Simulation summary

Nb₂AuC (space group R-3m) was studied in r2SCAN meta-GGA, where its atomic volume equals 15 Å³ per atom. When LiTaO3 (R3c) is measured, the volume is 10.57 Å³/atom (293 K, diffraction). LiTaO₃ (space group Pnma) was studied in r2SCAN meta-GGA, where its atomic volume equals 10 Å³ per atom.